Computed values

With GGA-PBEsol, we obtain for ZnAs2 in I4122 a formation energy per atom of -0.05 eV atom⁻¹. Experiment gives ZnAs2 (P21/c) a formation enthalpy of -73.61 kJ/mol (emf of a molten-salt cell).
Calculations on MoW2Ta3 in P4/mmm with SevenNet-l3i5 (machine-learned potential) yield a formation energy per atom of -0.18 eV atom⁻¹.
Calculations on BiHg3ClI2 in Pm with SCAN+rVV10 yield a formation energy per atom of -0.38 eV atom⁻¹.
With TM, we obtain for Li2KRbSe2 in P4mm (remark: doubtful: the cell isn't fully relaxed) a formation energy per atom of -1.26 eV atom⁻¹.
Calculations on YCaGe2 in Amm2 with BEEF-vdW yield a formation energy per atom of -0.71 eV atom⁻¹.
Calculations on BaLaZn3In in P3m1 with MACE-MPA-0 (machine-learned potential) yield a formation energy per atom of -0.37 eV atom⁻¹.
Calculations on ScTaO4 in I41/a with MACE-MPA-0 (machine-learned potential) yield a formation energy per atom of -3.29 eV atom⁻¹.
With GGA-PBEsol, we obtain for Mg2Si in P4/nmm a formation energy per atom of -0.08 eV atom⁻¹. Experimentally, Mg2Si (cubic, Fm-3m) has a formation enthalpy of -0.2197 eV/atom.